First-principles data

Calculations on bct Sn in I4/mmm, No. 139 with SCAN yield a volume of 26.9 Å³ per atom. Measurements on Sn (I4/mmm) find a volume of 29.51 Å³/atom (diffraction).
With revPBE+D3(BJ), we obtain for Lu₂SbBi in R3̄m, No. 166 a density of states within about 0.2 eV of the Fermi level of 0.152 states/eV per atom and a mean Fermi velocity of 7.573 10⁵ m/s.
With PBE, we obtain for MgHg₃Ge₂Se₈ in C2, No. 5 ((001) in-plane biaxial strain of +1.6%) a longest distance from Mg to its first shell of neighbours of 2.638 Å and a strain normal to the (001) plane of -0.635 %.
With optB88-vdW, we obtain for La₂Se₂HI in Pmm2, No. 25 ((100) in-plane biaxial strain of +1%) a computed band gap of 0.17 eV.
Calculations on Co3Cu in P-6m2 with PBE yield a volume of 11.1 Å³ per atom.
Calculations on the rhenium tungsten molybdenum oxide Re₂WMoO₁₂ in P4mm, No. 99 with CHGNet 0.3.0 (machine-learned potential) yield a volume of 14.0 Å³ per atom.
With revTPSS, we obtain for the cobalt nickel boride CoNiB₂ in Pmn2₁, No. 31 a density of states within about 0.2 eV of the Fermi level of 0.439 states/eV per atom.
Calculations on CaMg2Sb2 in P-3m1 (+2.4% uniaxial strain along [1-100]) with PBE yield a volume of 29.2 Å³ per atom. As measured, unstrained CaMg2Sb2 (P-3m1) has a volume of 28.51 Å³/atom (diffraction).